Computed values

crystal & symmetry & case & expt. & theory & remark & result \\
\hline
TiS (titanium(II) sulfide) & P-6m2 & - & - & r2SCAN meta-GGA & - & rms Fermi velocity 2.60 10⁵ m/s; ωp (E ∥ a) 1.27 eV; plasma frequency along the b axis 1.27 eV; plasma frequency ωp along c 1.41 eV \\
InNbO4 (indium niobate) & P2/c & temperature: 300 & - & Boltzmann equation in PET-MAD, on a structure that the potential relaxed and DFT didn't & - & mean lattice thermal conductivity κL at room temperature (BTE, machine learning potential) 9.27 W/m-K; lattice contribution to the thermal conductivity at room temperature, maximum over all directions (Boltzmann transport, machine-learnt potential) 12.64 W/m-K; phonon thermal conductivity κph in the direction where it is lowest, from the Boltzmann equation with an ML potential at room temperature 6.27 W/m-K; max-to-min anisotropy ratio of the phonon thermal conductivity at room temperature from BTE calculations with a machine-learned force field 2.02; isotropic average of κl at room temperature in the absence of isotopic disorder (MLFF-based Boltzmann transport calculation) 9.28 W/m-K; MLIP-BTE average phonon linewidth normalized by frequency at room temperature 1.86 % \\
Y5Si2Sb2 & Cmce & - & - & r2SCAN meta-GGA & - & K0 63 GPa \\
ScBiSe3 & P2_1/m & - & - & r2SCAN meta-GGA & - & electronic contribution to the dielectric constant from r2SCAN 10.15 \\
In2Hf6N & Fm-3m & - & - & r2SCAN meta-GGA & - & rigidity modulus 46 GPa; Young's modulus (Y) 123 GPa \\
ZnYCsTe3 & Cmcm & - & - & AMSET without the carriers' screening of phonons (r²SCAN's bands fitted to HSE06's, with spin-orbit coupling) & - & μn at 900 K from AMSET 6 cm² V⁻¹ s⁻¹; n-type PF_max at 900 K calculated with AMSET 5.9 μW/(cm K²); n-type Seebeck coefficient S (10¹⁹ cm⁻³, 900 K, AMSET) -436 μV K⁻¹; peak n-type ZT at 900 K with an assumed lattice thermal conductivity 0.43; μe (AMSET, 900 K, second-best axis) 2 cm² V⁻¹ s⁻¹; Fröhlich scattering rate for electrons in the pristine material at 900 K 455.8 per ps \\
NiTiMg & P4/nmm & - & - & linear response in r²SCAN & - & λ 0.55 \\
PrAlO3 & R-3c & (12-32) surface & - & r2SCAN meta-GGA & - & specific surface energy 1.67 J/m2 \\
AlMn5 & C2/m & wavelength: 633, thickness: 10 & - & r2SCAN meta-GGA & - & smallest principal plasma frequency ħω_p 2.21 eV; intermediate-to-maximum principal plasma frequency ratio 0.92; reflectance at 633 nm 49 %; plasmonic figure of merit −ε′/ε″ at 633 nm 0.00; lightness L* 74; a* value -1 \\
Cu3Se2 & P-421m & - & formation enthalpy -96.8 kJ/mol, or -0.201 eV/atom (298.15 K, mean of direct synthesis calorimetry and electrochemical cell results) & r2SCAN meta-GGA & - & E_form -0.19 eV/atom \\
Ni3Sc4Li & I4/mmm & - & - & r2SCAN meta-GGA & - & magnetic moment 0.00 μB/atom \\
In3CuSb2Te2 & P-4m2 & - & - & r²SCANh & - & magnetic moment 0.00 μB/atom \\
VZrP & Pnma & - & volume 15.39 Å³/atom (diffraction) & r2SCAN meta-GGA & - & mean atomic volume 15.3 A^3/atom \\
ZnRhBa2 & P6_3/mmc & - & - & r2SCAN meta-GGA & - & r2SCAN resistivity of a square wire of width 8 nm at room temperature, including any spin-orbit correction 63.0 μΩ cm; r2SCAN Drude scattering time τ of electrons at room temperature, including any SOC correction 9.2 fs; phonon-limited resistivity at 77 K from the Ziman formula (r2SCAN, including any spin-orbit correction) 11.98 μΩ cm; ħω_p (r²SCAN) 3.13 eV; temperature coefficient of the phonon-limited resistivity at room temperature (r2SCAN, with any spin-orbit correction) 0.341 % per K; resistivity along the most resistive direction divided by that along the least resistive (r²SCAN, any spin-orbit correction included) 1.07 \\
GaNiY2Ge5 & Amm2 & - & - & PBEsol with the coupling to phonons & - & electronic specific heat coefficient γ 12.22 mJ/(mol K²) \\
Ca4TeS3 & R3m & - & - & DD-r²SCANH with spin-orbit coupling & - & theoretical energy band gap 3.66 eV \\
InBiTe & P-3m1 & - & - & r²SCAN+rVV10 & - & K0 24 GPa \\
In5CuTe8 & C2 & - & - & r²SCAN+rVV10 & - & mean atomic volume 34.0 A^3/atom \\
Ca2Nb2O7 (calcium pyroniobate) & C2/m & - & - & r2SCAN meta-GGA & without LO-TO splitting & highest-frequency Γ mode without LO–TO splitting 879 cm-1 \\
Cd3SeS2 & Cc & - & - & HSE06 hybrid DFT & - & theoretical energy band gap 1.85 eV \\
Co2In3 & C2/m & - & - & r2SCAN meta-GGA & - & E_form 0.08 eV/atom \\
CoMoSi & Pnma & - & - & r2SCAN meta-GGA & - & E_form -0.41 eV/atom \\
(1 1 1) Ga5ZnO8 surface & F-43m & - & - & r2SCAN meta-GGA & - & specific surface energy 0.20 J/m2 \\
NdAgCs2Br6 & Fm-3m & - & - & HSE06 hybrid DFT & 4f levels left out & theoretical energy band gap 4.61 eV \\